Simulation summary

HSE03 run on hexagonal MnCoGe finished: density of states within about 0.2 eV of the Fermi level = 0.347 states/eV per atom, spin polarisation near the Fermi level = -21.26 %, largest spin moment on one atom = 3.971 μB; vs experimental value: ordered moment = 2.4 μB (hexagonal Ni2In-type, for Mn, NMR)
vdW-DF3-opt1 run on Hf3ZrO [Pm-3m] finished: density of states within about 0.2 eV of the Fermi level = 0.683 states/eV per atom, shear modulus (Hill average) = 78.06 GPa, Young's modulus (Hill average) = 199.2 GPa, elastic constant C11 = 228.0 GPa, elastic constant C12 = 108.0 GPa, elastic constant C44 = 93.11 GPa